[PBEsol] ordered Ga0.75In0.25Sb (space group P3m1): volume = 29.9 Å³/atom
[PET-MAD-S 1.6 (machine-learned potential)] HfSn (space group Pnma): volume = 22.4 Å³/atom [expt.: HfSn (P213): volume = 21.88 Å³/atom (diffraction)]
[PBE+D3(BJ)] MgSiPAs (space group R3m), (0001) plane strained biaxially by +3%: volume = 23.1 Å³/atom
[MACE-MPA-0+D3(BJ) (machine-learned potential)] wurtzite AlSb (space group P6_3mc): shear modulus (Hill average) = 24.45 GPa, Young's modulus (Hill average) = 64.47 GPa, elastic constant C11 = 93.81 GPa, elastic constant C12 = 47.43 GPa, elastic constant C13 = 37.25 GPa, elastic constant C33 = 100.5 GPa [expt.: AlSb (F-43m): shear modulus = 33 GPa (polycrystal, 298 K); AlSb (zincblende, F-43m): Young's modulus = 79.4 GPa (isotropic polycrystal average)]
[rev-vdW-DF2] Sn3MgO4 (space group Pmm2), at 4.5 gigapascals (remark: doubtful: the gap is so narrow that the bands may be inverted): electron effective mass = 0.36 m_e
[rVV10] Al2NCl (space group P3m1), at 4 GPa: volume = 16.6 Å³/atom
[SevenNet-0 (machine-learned potential)] NbTa5C6 (space group P-6) (remark: without LO-TO splitting): highest zone-center phonon = 746 cm-1
[PET-OMAD-S (machine-learned potential)] hexagonal close-packed Pd: elastic constant C44 = 28.78 GPa